Simulation summary

Compound; Space group; Case; Method; Remark; Work function [eV]; experiment
MoRuN2(11-20) surface; P6_3/mmc; thickness t = 4.3 Å; GGA-PBEsol; -; 4.38; -
PdNi2(001) surface; C2/c; thickness t = 4.2 Å; GGA-PBEsol; -; 5.20; -
Bi2O2S; I4/mmm; (100) surface, 5.7 Å film; SCAN; -; 4.51; -
corundum-type V2O3(0001) surface; R-3c; thickness t = 4.8 Å; GGA-PBE; -; 3.22; V2O3 (R-3c): work function 4.9 eV (photoemission spectroscopy)
RuRh(11-20) surface; R-3m; thickness t = 4.0 Å; GGA-PBE; -; 4.14; -
α-ZrSi; Pnma; (010) surface, 7.5 Å film; rVV10; -; 3.75; -
double hexagonal close-packed La(0001) surface; -; thickness t = 15.2 Å; GGA-PBE; -; 3.13; La (P63/mmc): work function 3.5 eV (photoelectric measurement)
B2 AlRu(110) surface; Pm-3m; thickness t = 10.5 Å; GGA-PBE; -; 4.58; -
Mo2CoS4(100) surface; C2/m; thickness t = 11.0 Å; GGA-PBEsol; -; 3.89; -
hcp Rh; P63/mmc; (0001) surface, 6.6 Å film; GGA-PBE; -; 5.27; Rh (Fm-3m): work function 4.98 eV (thermionic)
tetragonal MoO2(001) surface; -; thickness t = 4.8 Å; GGA-PBEsol; -; 3.27; MoO2 (monoclinic distorted rutile, P21/c): work function 5.15 eV (VLEED)
ZrTa2(100) surface; I4/mmm; thickness t = 6.7 Å; GGA-PBEsol; -; 3.74; -
tetrataenite (NiFe); -; (110) surface, thickness t = 7.0 Å; GGA-PBEsol; -; 4.71; -
SrMgCuSb2(11-20) surface; P3m1; thickness t = 6.7 Å; GGA-PBEsol; -; 3.52; -
La3Mg(111) surface; Pm-3m; thickness t = 14.5 Å; GGA-PBEsol; -; 3.17; -
MgAl2; -; (0001) film, about 7 Å thick ({111} on the underlying cubic axes), with Cd for the outermost Al; GGA-PBE; doubtful; 4.00; -
VCoCu(010) surface; Imm2; thickness t = 14.0 Å; GGA-PBEsol; -; 4.58; -
YZrCl2; -; two-dimensional crystal; r²SCAN; doubtful; 4.98; -
NaAgO; F-43m; (110) surface, 10.1 Å film; RPBE; -; 3.36; -
Pt2Ga3; -; film with its surfaces parallel to the (0001) planes, ca. 10 Å thick, outermost gallium exchanged for aluminum; r²SCAN; -; 4.17; -
TiSi2-type TiGe2(010) surface; -; thickness t = 6.5 Å; PBE+rVV10L; -; 4.61; -
CoNiAl2(100) surface; Pmma; thickness t = 8.1 Å; BLYP; -; 4.20; -
TiTaSi2(100) surface; Immm; thickness t = 5.4 Å; GGA-PBE; -; 4.15; -
HfRu; -; (110) film, about 9 Å thick, with Ti for the outermost Hf; GGA-PBEsol; -; 4.56; -